First-principles data

Within DFT-PBEsol, Rh2O3(II)-type indium oxide is found to have a longest center-to-vertex distance in the In coordination polyhedron of 2.297 Å. Within DFT-PBE, Fe3CoNi8 (P2/m) ((010) in-plane biaxial strain of +3%, no out-of-plane cell relaxation) is found to have a density of electronic states g(E) within roughly 0.4 eV on either side of the Fermi level of 0.773 states/eV per atom, a spin polarization near EF of -55.56 % and a largest local spin magnetic moment μ_spin of 2.925 μB. Within GW (G0W0@PBE), AlBN2 (P3m1) is found to have a calculated Eg (direct) of 6.652 eV. Mn2SO4 (P2/c) was studied in DFT-PBE, where its volume per atom equals 16.5 A^3/atom. Ge5C3 (P-43m) was studied in PET-MAD-S 1.6 (machine-learned potential), where its volume per atom equals 14.4 A^3/atom. diamond (carbon) (at 1.5 GPa) was studied in DFT-PBEsol (remark: without LO-TO splitting), where its maximum zone-center phonon frequency (no LO-TO splitting) equals 1310 cm-1. In the lab, C (diamond, Fd-3m) at ambient pressure shows a highest zone-centre phonon of 1332 cm⁻¹ (single crystal, T2g, Raman). Within DFT-PBEsol, In2AlN3 (P-3m1) (under uniaxial strain of +1.2% in the [11-20] direction) is found to have a hole conductivity effective mass (directional harmonic mean) of 0.628 m0, an energy difference ΔE with respect to the unstrained lattice of 1.281 meV atom⁻¹ and an axial stress under uniaxial loading (tensile positive) of 3.170 GPa. Within MS2, indium (R-3m) is found to have a density of electronic states g(E) within roughly 0.4 eV on either side of the Fermi level of 0.435 states/eV per atom. A sheet of MoVS4 was studied in DFT-PBE, where its E_vac − EF equals 5.94 eV. TaNbO4 (P21/c) (+3.6% biaxial strain in the (100) plane) was studied in DFT-PBE, where its density of electronic states g(E) within roughly 0.4 eV on either side of the Fermi level equals 0.412 states/eV per atom. Sb2SeTe2 (R3m) was studied in GW (G0W0@PBE), where its calculated Eg (direct) equals 0.237 eV. Experiment gives Sb2SeTe2 (alloy, R-3m) a band gap of 0.38 eV (4.2 K, infrared transmission). Within HSE06@PBE, cesium thallium trichloride (Fm-3m) is found to have a calculated VBM–CBM gap of 1.67 eV. Experiment gives CsTlCl3 (perovskite) an optical gap of 2.5 eV (approximate value).